According to SCAN, Cu2GePAs (P4mm) (with the lattice vectors of Cu2PbPAs) (remark: doubtful) has a D(E) averaged from about 0.2 eV below to about 0.2 eV above EF of 0.421 states/eV per atom. According to optB88-vdW, anatase (titanium dioxide) (biaxial ε∥ = +1.5%, (001) plane) has a V/N of 11.7 A^3/atom. Experimentally, unstrained TiO2 (I41/amd) has a volume of 11.36 Å³/atom (diffraction). According to HSE06@PBE, LiCaHfNbO6 (F-43m) has a computed minimum vertical band gap of 4.463 eV. At the PET-OMat-S (machine-learned potential) level, Zn2InGaO5 (P63/mmc) (+1.5% biaxial strain in the (0001) plane) shows a V/N of 12.5 A^3/atom. At the WC level, AlP (P-6m2) shows a D(E) averaged from about 0.2 eV below to about 0.2 eV above EF of 0.307 states/eV per atom and a Fermi velocity averaged over the Fermi surface of 11.41 10⁵ m/s. At the revTPSS level, TiGe (F-43m) (with the lattice vectors of PbGe) shows a computed minimum vertical band gap of 0.464 eV. At the DFT-LDA level, GaIn2AlO6 (R3) shows a computed energy gap of 2.15 eV. According to DFT (PBEsol), AlInN2 (R-3m) has a V/N of 10.6 A^3/atom. According to DFT (PBE), LaYNi10 (Pmmm) has a V/N of 13.9 A^3/atom. At the PBE0 level, hexagonal GeSb4Te7 (P-3m1) (remark: doubtful: the step to a band edge, which was taken from another method's bands, may not hold here) shows a computed energy gap of 0.82 eV. Measurements on GeSb4Te7 (amorphous) find an optical gap of 0.5 eV (film, optical transmission). At the DFT (PBE) level, SiGe (Imm2) shows a V/N of 21.9 A^3/atom. At the DFT (PBEsol) level, Nb7Co6 mu phase shows a D(E) averaged from about 0.4 eV below to about 0.4 eV above EF of 1.122 states/eV per atom. According to DFT-LDA, hexagonal cadmium sulfide (under +4.5% shear between [11-20] and [0001]) (remark: without LO-TO splitting) has a highest optical phonon frequency at Γ of 306 cm⁻¹. When CdS (F-43m) is measured, the highest zone-centre phonon is 246 cm⁻¹ (film, 4.1 nm, 100 K, in situ resonant Raman). According to MS2, 2H-zinc selenide (biaxial ε∥ = -1.5%, (0001) plane) has a V/N of 22.1 A^3/atom. When unstrained ZnSe (P63mc) is measured, the volume is 22.39 Å³/atom (diffraction). According to HSEsol, GaAlNP (P3m1) has a computed energy gap of 0.00 eV. According to GW (G0W0@PBE), YScInN3 (Imm2) has a computed minimum vertical band gap of 2.408 eV.